Calculated properties

Compound; Symmetry; expt.; Theory; Volume per atom [Å³/atom]
Rb2Fe3U2O10; P1; -; DFT-PBEsol; 14.3
Bi2Ge7Te10; R3m; -; r2SCAN+rVV10; 28.9
Gd2Au2Sn; P42/mnm; -; DFT-r2SCAN; 24.0
BaFe2S3; Amm2; BaFe2S3 (Cmcm): volume = 21.70 Å³/atom (diffraction); DFT-r2SCAN; 22.4
CrWCl6; P312; -; r2SCAN+U; 25.3
Ca2Pt9B6; R-3m; -; DFT-r2SCAN; 15.0
caesium bismuthide; Fm-3m; -; r2SCAN+rVV10; 49.1
ZrGeF6; R3; -; DFT-HSE06; 18.3
ScSeBr; R3m; -; r2SCAN+rVV10; 26.9
Ni3Fe3O8; Imm2; -; DFT-r2SCAN; 10.1
Sn2SbSe2I3; C2/m; -; r2SCAN+rVV10; 33.7
Y2Ni2Al; Immm; -; DFT-r2SCAN; 18.7
Sc2CF2; R-3m; -; r2SCAN+rVV10; 14.2
bismuth tantalate; P2_1; BiTaO4 (Pnna): volume = 13.72 Å³/atom (diffraction); DFT-r2SCAN; 12.3
Ba3Pb2O7; Cmcm; -; DFT-r2SCAN; 16.9
Cu2TiAl; I4/mmm; Cu2TiAl (Fm-3m): volume = 13.66 Å³/atom (diffraction); DFT-r2SCAN; 13.5
NaZnAs; P-6m2; -; DFT-r2SCAN; 22.6
cadmium selenide; P6_3/mmc; CdSe (P63mc): volume = 28.05 Å³/atom (diffraction); r2SCAN+rVV10; 22.9
Cs3Ru4P5; C2/m; -; r2SCAN+rVV10; 24.1
YZnGe; P-62m; -; DFT-PBE; 20.3
Ca2Ir3Zn14; R-3m; -; DFT-r2SCAN; 15.9
Ag5Pb2O6; P1; Ag5Pb2O6 (P-31m): volume = 15.03 Å³/atom (diffraction); DFT-r2SCAN; 14.9
Cs2CoH7; P-42m; -; DFT-r2SCAN; 18.3
yttrium(III) oxide; R-3; Y2O3 (Ia-3): volume = 14.91 Å³/atom (diffraction); DFT-r2SCAN; 15.0